Calculated properties

DFT (PBEsol) run on scrutinyite-type tin dioxide, +2% biaxial strain in the (010) plane, other dimensions held (remark: without LO-TO splitting) finished: highest Γ-point phonon frequency = 672 cm⁻¹ [experimental value: unstrained SnO2 (rutile, P42/mnm): highest zone-centre phonon = 782 cm⁻¹ (single crystal, B2g, Raman active)]
PET-OMat-S (machine-learned potential) run on Sb₂SeTe₂, isolated sheet (remark: without LO-TO splitting) finished: highest Γ-point phonon frequency = 187 cm⁻¹
PET-OMAD-S (machine-learned potential) run on GeN₄SiSn (space group Pm) (remark: without LO-TO splitting) finished: highest Γ-point phonon frequency = 958 cm⁻¹
MEAM (force field) run on TiN (titanium nitride), -0.75% biaxial strain in the (110) plane (remark: without LO-TO splitting) finished: highest Γ-point phonon frequency = 568 cm⁻¹
SevenNet-l3i5 (machine-learned potential) run on B₄FeMo₄Ni (space group C2/m) (remark: without LO-TO splitting) finished: highest Γ-point phonon frequency = 585 cm⁻¹
PET-OMAD-S+D3(BJ) (machine-learned potential) run on IIn₂N (space group R3m) (remark: without LO-TO splitting) finished: highest Γ-point phonon frequency = 516 cm⁻¹
SevenNet-l3i5 (machine-learned potential) run on Ge₂HfO₈Si (space group Pmmm) (remark: without LO-TO splitting) finished: highest Γ-point phonon frequency = 881 cm⁻¹
rev-vdW-DF2 run on omega-phase titanium, at 8 GPa (remark: without LO-TO splitting) finished: highest Γ-point phonon frequency = 232 cm⁻¹
MACE-MPA-0 (machine-learned potential) run on HfO₈SiZr₂ (space group I-4) (remark: without LO-TO splitting) finished: highest Γ-point phonon frequency = 773 cm⁻¹
PBE+D3(BJ) run on Se₂Sr (space group I4/mmm) (remark: without LO-TO splitting) finished: highest Γ-point phonon frequency = 254 cm⁻¹
DFT (PBEsol) run on AgCd (space group Pm-3m) (remark: without LO-TO splitting) finished: highest Γ-point phonon frequency = 138 cm⁻¹
PBE+D3(BJ) run on hexagonal Na3Sb (space group P63/mmc), +1.5% biaxial strain in the (0001) plane, other dimensions held (remark: without LO-TO splitting) finished: highest Γ-point phonon frequency = 209 cm⁻¹
r2SCAN meta-GGA run on Ga4P3As (space group Amm2) (remark: without LO-TO splitting) finished: highest Γ-point phonon frequency = 363 cm⁻¹
DFT (PBE) run on wurtzite aluminum arsenide (space group P6₃mc), +0.75% uniaxial strain along [1-100] (remark: without LO-TO splitting) finished: highest Γ-point phonon frequency = 349 cm⁻¹ [experimental value: unstrained AlAs (zinc blende, F-43m): highest zone-centre phonon = 363 cm⁻¹ (Raman)]
PBE+D3(BJ) run on W2SSe3 (space group P3m1), -0.5% uniaxial strain along [1-100] (remark: without LO-TO splitting) finished: highest Γ-point phonon frequency = 413 cm⁻¹
DFT (PBEsol) run on Al₂GaN₃ (space group P3m1), +1% biaxial strain in the (11-20) plane (remark: without LO-TO splitting) finished: highest Γ-point phonon frequency = 756 cm⁻¹